We ran LAK on MoAg (No. 65) and found that its volume is 17 Å³/atom. We ran PET-MAD-S 1.6 (machine-learned potential) on LiInAsCl (P-6m2) (remark: without LO-TO splitting) and found that its top optical phonon is 297 cm-1. When MnFeCo2Ni4 (No. 25) is calculated with DFT (PBE), the lattice constant a is 3.574 Å, the lattice constant b is 4.997 Å, the lattice constant c is 5.026 Å, the density is 8.573 g/cm³, the mean distance to the nearest neighbour is 2.485 Å and the shortest distance from Co to its first shell of neighbours is 2.469 Å. When Al3PAs2 (Imm2) is calculated with PET-OMat-S (machine-learned potential), the lowest optical phonon at the zone centre (negative if imaginary) is 94.06 cm⁻¹. When HfZrSi2 (No. 11) is calculated with DFT (PBEsol), the density of states within about 0.4 eV of the Fermi level is 0.291 states/eV per atom and the energy relative to the Pmn21 order is 0.591 meV/atom. We ran rigid-ion Morse (force field) on α-Al2O3 (No. 167) (at a pressure of 10 GPa) and found that its volume is 8 Å³/atom. When Al2O3 (R-3c) at ambient pressure is measured, the volume is 8.50 Å³/atom (diffraction). We ran PET-OMat-S (machine-learned potential) on cubic perovskite SrNbO3 (Pm-3m) (+2.4% biaxial strain in the (001) plane) and found that its energy relative to the unstrained cell is 16.14 meV/atom and its mean in-plane stress, positive in tension is 7.659 GPa. We ran DFT (PBE) on Pb2TiHfO6 (Pmm2) (-2% biaxial strain in the (001) plane) (remark: doubtful) and found that its mean electron mass is 1.04 m_e. When B2 NiAl (Pm-3m) (-1.6% uniaxial strain along [001]) is calculated with EAM (force field), the volume is 11 Å³/atom. In the lab, unstrained NiAl (Pm-3m) shows a volume of 11.96 Å³/atom (diffraction). When CdZn5S5Se (P3m1) is calculated with DFT (PBE), the computed band gap is 1.2 eV. When TaMoC2 (No. 123) (keeping the ZrTaC2 lattice) is calculated with DFT (PBEsol), the bulk modulus is 217 GPa. We ran DFT (PBE) on Co7FeNi8 (No. 69) and found that its density is 8.877 g/cm³, its mean distance to the nearest neighbour is 2.459 Å, its lattice constant a is 4.940 Å, its lattice constant b is 9.865 Å, its lattice constant c is 14.40 Å and its mean distance from the Co site to its 14 nearest neighbours is 2.635 Å. When CdHgSSe (No. 160) is calculated with DFT (PBE), the volume is 28 Å³/atom. We ran DFT-LDA on MnRhGe (P-62m) (remark: doubtful: it includes the strain energy of another functional's geometry) and found that its energy of formation is -0.2 eV/atom. We ran DFT (PBE) on CoFeNi2 (No. 99) and found that its density of states within about 0.2 eV of the Fermi level is 0.999 states/eV per atom, its mean Fermi velocity is 2.866 10⁵ m/s, its spin polarisation near the Fermi level is -66.05 % and its largest spin moment on one atom is 2.612 μB. We ran r2SCAN+D3(BJ) on NbSSe (R3m) and found that its energy of formation is -1.1 eV/atom. We ran r2SCAN meta-GGA on FeB-type YPt ([001] axis strained uniaxially by -2.4%) and found that its volume is 22 Å³/atom. When MgSn2O4 (No. 74) is calculated with DFT-LDA, the computed band gap is 0.7 eV. When Y2O3 (No. 167) (keeping the In2O3 lattice) is calculated with GLLB-SC, the computed smallest direct gap is 8.777 eV. Experiment gives unstrained Y2O3 (Ia-3) an optical gap of 5.61 eV (polycrystal, Tauc analysis of the UV absorption edge). When NbMo (No. 65) (+1.5% (100) biaxial strain) is calculated with r2SCAN meta-GGA, the lowest optical phonon at the zone centre (negative if imaginary) is 192.6 cm⁻¹. When Al2AsP (No. 115) is calculated with DFT (PBE) (remark: without LO-TO splitting), the top optical phonon is 403 cm-1. When Sn5Si3C4 (Pm) is calculated with PET-OMat-S (machine-learned potential), the lowest optical phonon at the zone centre (negative if imaginary) is 62.27 cm⁻¹. When c-BN is calculated with AM05, the computed smallest direct gap is 8.726 eV. Measurements on BN (hexagonal (layered), P63/mmc) find a smallest direct gap of 6.42 eV (film, 300 K, photocurrent excitation spectroscopy). When NiAs-type CrSb is calculated with SCAN, the computed band gap is 0.0 eV. In the lab, CrSb (P63/mmc) shows a band gap of 0 eV (a metal, no gap). We ran DFT (PBEsol) on In2AlAs3 (No. 156) and found that its density is 5.056 g/cm³, its mean distance to the nearest neighbour is 2.541 Å, its lattice constant a is 4.208 Å, its lattice constant c is 10.31 Å and its mean distance from the As site to its 4 nearest neighbours is 2.578 Å. When MoMnB8 (No. 10) is calculated with DFT-LDA (remark: doubtful: it includes the strain energy of another functional's geometry), the energy of formation is -0.2 eV/atom. We ran PBE0 on NaLaZr2O6 (No. 8) and found that its computed band gap is 5.8 eV. We ran DFT (PBEsol) on MgScCH (P4/mmm) and found that its density is 2.981 g/cm³, its mean distance to the nearest neighbour is 2.154 Å, its lattice constant a is 3.262 Å, its lattice constant c is 4.308 Å and its mean distance from the Sc site to its 6 nearest neighbours is 2.256 Å. We ran SevenNet-0 (machine-learned potential) on ZrGeSi2O8 (No. 5) (-4.5% (100) biaxial strain) and found that its volume is 17 Å³/atom. We ran DFT (PBEsol) on Sn2GeTe3 (No. 164) (+1% (0001) biaxial strain) (remark: doubtful) and found that its energy relative to the unstrained cell is 0.663 meV/atom. We ran DFT-LDA on Hf3V2CN4 (No. 166) and found that its volume is 10 Å³/atom. When HfZrSSe3 (No. 156) (+1.5% (0001) biaxial strain) is calculated with PBE+D3(BJ), the energy relative to the unstrained cell is 4.504 meV/atom and the mean in-plane stress, positive in tension is 2.036 GPa.